Computed values

potassium gold sulfide KAuS (Cmcm)
functional: DFT-LDA
volume: 24.7 Å³/atom
experimental value: volume = 26.89 Å³/atom (diffraction)

Pd-Cu-Al compound Pd$_{2}$CuAl (I4/mmm)
functional: r²SCAN+rVV10
volume: 13.4 Å³/atom

Cu3AgCl4 (I-42m), -1.6% biaxial strain in the (001) plane
functional: r²SCAN
volume: 20.8 Å³/atom

Cd-Cu compound Cd$_{5}$Cu (P4/mmm)
functional: PET-OMAD-S (machine-learned potential)
volume: 18.8 Å³/atom